Within WC, Hg3BiI3 (No. 6) (under uniaxial strain of -1.5% in the [010] direction) is found to have a strain energy E_s of 0.497 meV atom⁻¹ and a uniaxial stress σ (positive in tension) of -0.260 GPa.
ilmenite CdSnO3 (No. 148) (under uniaxial strain of +1.2% in the [1-100] direction) was studied in DFT-r2SCAN, where its atomic volume equals 13.0 Å3/atom.
TaNbNi (Fmmm) was studied in DFT-r2SCAN, where its a-axis lattice constant equals 4.849 Å, its b equals 8.679 Å, its cell parameter along the c axis equals 8.851 Å, its density equals 11.86 g/cm3 and its mean nearest-neighbor separation equals 2.561 Å.
Within DFT-r2SCAN, La4Ag2PbGa (No. 166) is found to have a theoretical electronic band gap of 0.00 eV.
Within TASK, Ag2S (No. 63) is found to have a theoretical electronic band gap of 2.05 eV. When Ag2S (α) is measured, the band gap is 1.0 eV (approximate).
Within SevenNet-0+D3(BJ) (machine-learned potential), C4H6I2N2Zn (No. 63) (at a pressure of 2 GPa) is found to have an atomic volume of 13.8 Å3/atom. Measurements on C4H6I2N2Zn (Cmcm) at ambient pressure find a volume of 17.37 Å³/atom (220 K, diffraction).
Within MACE-MPA-0 (machine-learned potential), monoclinic Ba2BiTaO6 ((010) plane strained biaxially by +3%, remaining dimensions unchanged) is found to have a strain energy E_s of 25.60 meV atom⁻¹ and an average in-plane stress (σ_xx + σ_yy)/2 (tensile > 0) of 7.730 GPa.
MgPb4S5 (No. 166) (under uniaxial strain of -1.5% in the [11-20] direction) was studied in DFT-HSE06, where its theoretical electronic band gap equals 0.64 eV.
Hf3MoCo2Ge3 (Amm2) was studied in DFT (LDA) (remark: doubtful: it includes the strain energy of another functional's geometry), where its formation energy per atom equals -0.68 eV atom⁻¹.
Au2SnS2Se (No. 36) was studied in BEEF-vdW (remark: doubtful: it relaxed to a cell whose proportions differ from the given one's by over 8%), where its direction-averaged hole mass m_h (harmonic mean) equals 1.452 mₑ.
Within DFT-HSE06, HfZrTiVS8 (No. 10) (in the HfZrTiSnS8 lattice) is found to have a largest single-site spin moment (m_max) of 1.129 μB.
Within DFT-HSE06, Mg7Zn (No. 187) (under uniaxial strain of +1% in the [1-100] direction) (remark: doubtful) is found to have a density of states within about 0.2 eV of the Fermi energy of 0.323 states/eV per atom.
SrCu2GeSb2 (P-3m1) was studied in r2SCAN+SOC, where its theoretical electronic band gap equals 0.00 eV.
Within rSCAN, V (Im-3m) (+0.75% uniaxial strain along [111]) is found to have a theoretical electronic band gap of 0.00 eV. Experimentally, unstrained V (Im-3m) has a band gap of 0 eV (a metal, no gap).
LaLu5Ru4Ni2 (No. 139) was studied in r2SCAN+rVV10, where its formation energy per atom equals -0.42 eV atom⁻¹.
NaZnSb (No. 129) was studied in DFT (LDA), where its atomic volume equals 22.5 Å3/atom. Measurements on it find a volume of 24.61 Å³/atom (diffraction).